Computed values

At the r2SCAN+U level, Na3UF8 [I4/mmm] (remark: the magnetic order is undecided) shows a magnetization M of 0.08 μ_B/atom. At the HSEsol level, LuAgS2 [R-3m] shows a calculated E_gap of 2.96 eV. At the DFT-r2SCAN level, NaCo4Se4 [Cmmm] shows a mass density of 5.02 g cm⁻³, a decomposition energy (negative if stable) of 70 meV per atom, an atomization energy per atom of 3.73 eV/atom and a D(E_F) of 0.40 per eV per atom. According to DFT-HSE06, RbAgCuCl3 [P2_1] has an atomic volume of 29.0 Å³ per atom. According to DFT-HSE06, NaAcTeF2 [R-3m] has a calculated E_g (direct) of 3.57 eV and a mass density of 6.15 g cm⁻³. According to DFT-r2SCAN, scandium zirconate (Sc4Zr3O12) [P-1] has an atomic volume of 11.7 Å³ per atom. At the r2SCAN+U level, Mg8Mn3O11 [R-3m] shows a magnetization M of 0.00 μ_B/atom. As measured, Tl2TeBr6 (P4/mnc) has an optical gap of 2.06 eV (optical). According to DFT-HSE06, Tl2TeBr6 [P4/mnc] has a calculated E_gap of 2.63 eV. According to DFT-PBE, Fe3As [Pm-3m] has a calculated E_gap of 0.00 eV. At the r2SCAN+U level, BaCaMn2O6 [P31c] shows a magnetization M of 0.00 μ_B/atom. At the DFT-r2SCAN level, NaCoTiO4 [P2_1/m] shows a bulk elastic modulus of 93 GPa. At the DFT-r2SCAN level, Heusler Pd2HfAl [Fm-3m] shows a magnetization M of 0.00 μ_B/atom.